Simulation summary

Crystal, Symmetry, Case, Functional, Remark, Result, experimental value
SnHfCd2O6, "R3, rhombohedral", under biaxial strain of -1.5% in the (0001) plane, r2SCAN, -, ε_s 17.6, -
Au2Sr4AsP, "P2/m, monoclinic", -, MS1, -, computed minimum vertical band gap 0.497 eV, -
Cu3Pt2, "R-3m, rhombohedral", under biaxial strain of +1.2% in the (0001) plane, vdW-DF-C09, -, density of states N(E) averaged over approximately E_F ± 0.2 eV 0.380 states/eV per atom; E_strained − E_unstrained 4.879 meV per atom; direction-averaged in-plane stress σ_ip (positive for tension) 4.397 GPa, -
Mn4Rh4Bi3Sb, P-43m, -, HSE06, -, atomic volume 20.2 A^3/atom, -
B2 RhAl, Pm-3m, -2% biaxial strain in the (111) plane, AM05+SOC, -, density of states N(E) averaged over approximately E_F ± 0.2 eV 0.275 states/eV per atom; ⟨v_F⟩ 5.592 10⁵ m/s, -
Ni2Nb2GeSi, "P4mm, tetragonal", -, MACE-MPA-0 (machine-learned potential), -, formation energy -0.61 eV atom⁻¹, -
CsLiSO4, F-43m, -, AM05, -, atomic volume 17.3 A^3/atom, CsLiSO4 (Pnma): volume = 16.19 Å³/atom (diffraction)
Al2B3N5, "Imm2, orthorhombic", at a pressure of 3 GPa, r2SCAN, -, distance from nitrogen to the furthest atom in its first coordination sphere 1.659 Å; relative change in volume ΔV/V_0 -0.999 %, -
GaAl5N6, P3m1, "-3% uniaxial strain along [0001], other dimensions held", PBEsol, -, computed E_g 2.85 eV, -
AgLaSrSSe2, "Cmcm, orthorhombic", -, PET-OMAD-S (machine-learned potential), -, compression modulus 44 GPa, -
CaCu2Ga3, P6/mmm, -, LDA, -, density of states N(E) averaged over approximately E_F ± 0.2 eV 0.240 states/eV per atom, -
CsZn2GaSe4, I222, -, r2SCAN+D3(BJ)-ATM, -, computed E_g 2.15 eV, -
Cd2TaTi, "P4/mmm, tetragonal", -, PBEsol, -, density of states N(E) averaged over approximately E_F ± 0.2 eV 0.915 states/eV per atom; ⟨v_F⟩ 3.658 10⁵ m/s; spin polarization near the Fermi level -7.61 %; polycrystalline shear modulus in the Voigt-Reuss-Hill approximation 48.58 GPa; aggregate Young's modulus Y (VRH) 127.8 GPa; elastic constant C11 194.4 GPa, -
Cd2HgZnTe4, P-4m2, -, PBE0@PBE, -, computed E_g 1.86 eV, -
Mn2AuLa, "R3m, rhombohedral", -, HSE06, not the ground state, density of states N(E) averaged over approximately E_F ± 0.2 eV 0.526 states/eV per atom; spin polarization near the Fermi level 8.64 %; max. atomic spin moment m_s 4.525 μ_B, -
Co8Sn, I4/mmm, -, PET-OMat-S (machine-learned potential), -, atomic volume 11.8 A^3/atom, -
Al5RhRu4, "P4/mmm, tetragonal", -, PET-OMat-S (machine-learned potential), -, atomic volume 13.6 A^3/atom, -
hexagonal diamond Sn, P63/mmc, -1.5% biaxial strain in the (0001) plane, PBEsol+SOC, -, density of states N(E) averaged over approximately E_F ± 0.2 eV 0.082 states/eV per atom, -
RhV2C, "R-3m, rhombohedral", -, r2SCAN, -, computed E_g 0.00 eV, -
chalcopyrite CdGeP2, I-42d, -1% biaxial strain in the (110) plane, MACE-MPA-0 (machine-learned potential), without LO-TO splitting, ω_max(Γ) 330 cm^-1, -
InScY2N4, "I4/mmm, tetragonal", at a pressure of 9 GPa, r2SCAN, -, relative change in volume ΔV/V_0 -4.516 %, -
LaMg2Zn2, C2/m, -, HSE06, doubtful: it relaxed to a cell whose proportions differ from the given one's by over 8%, density of states N(E) averaged over approximately E_F ± 0.2 eV 0.677 states/eV per atom, -
InCuSe2, "P3m1, trigonal", -, PET-OMAD-S (machine-learned potential), -, formation energy -0.35 eV atom⁻¹, InCuSe2 (I-42d): formation enthalpy = -200 kJ/mol
Al4RuNbTi2, "Pmmm, orthorhombic", -, r2SCAN, -, atomic volume 15.5 A^3/atom, -
MoZnS4, "P2/c, monoclinic", -, optB88-vdW, -, formation energy -0.60 eV atom⁻¹, -
K3RbI4, Cmmm, -, LDA, -, m_h* (harmonic average over directions) 1.012 m_e, -
Na3ScY2O6, "C2/m, monoclinic", -, PBEsol, doubtful, average electron effective mass 1.01 m_e, -
SnP2, Pa-3, -, r2SCAN, -, density of states N(E) averaged over approximately E_F ± 0.4 eV 0.192 states/eV per atom, -
Li2GeMoN4, "I-4, tetragonal", -, PBEsol+DMFT, -, long-time d-shell moment in the paramagnet (maximum over sites) 0.000 μ_B; max. instantaneous d moment 1.655 μ_B, -
hexagonal CdS, -, at a pressure of 1.5 GPa, PBEsol, -, atomic volume 24.3 A^3/atom, CdS (P63mc) at ambient pressure: volume = 25.12 Å³/atom (diffraction)
ZrTiTa4Mo6, C2/m, -, r2SCAN+SOC, -, atomic volume 16.8 A^3/atom, -
ZnHg4S2Te3, R3m, -, PET-OMat-S (machine-learned potential), -, formation energy -0.20 eV atom⁻¹, -